First-principles data

1. RuVO4 (ruthenium vanadium oxide) (space group Cmmm, no. 65), -0.5% biaxial strain in the (001) plane: PBEsol volume 9.8 Å³ per atom
2. Ti3Co2Al2 (space group C2/m), +1.5% biaxial strain in the (001) plane: PBEsol volume 13.9 Å³ per atom
3. ordered InP0.8As0.2 (space group Imm2, no. 44): PET-MAD-S 1.6 (machine-learned potential) volume 26.2 Å³ per atom
4. hexagonal zinc telluride (space group P63mc, no. 186), -0.5% biaxial strain in the (0001) plane: MACE-MPA-0+D3(BJ) (machine-learned potential) volume 28.5 Å³ per atom [experimental value: unstrained ZnTe (P63mc): volume = 27.59 Å³/atom (diffraction)]
5. Li2FeTe2 (lithium iron telluride) (space group P-4m2, no. 115), +0.5% biaxial strain in the (001) plane: SevenNet-l3i5 (machine-learned potential) (remark: not the ground state) volume 25.8 Å³ per atom
6. HfCoIr2Si4 (hafnium cobalt iridium silicide) (space group Pm, no. 6): PET-OMat-S (machine-learned potential) volume 14.6 Å³ per atom
7. ordered InSb0.75P0.25 (space group P-43m, no. 215): PBE volume 33.8 Å³ per atom
8. InAgBr2 (indium silver bromide) (space group R3m, no. 160): PBEsol volume 35.3 Å³ per atom
9. Pd2NCl (space group P42, no. 77): PBE volume 19.8 Å³ per atom
10. ordered Ge1.5Si1.5N4 (space group C2, no. 5), +3% biaxial strain in the (001) plane: MACE-MPA-0 (machine-learned potential) volume 11.2 Å³ per atom
11. AlScN2 (space group C2/m): PET-MAD-S 1.6+D3(BJ) (machine-learned potential) volume 9.7 Å³ per atom
12. LuOH (space group Fddd), at 9 GPa: PBE volume 12.4 Å³ per atom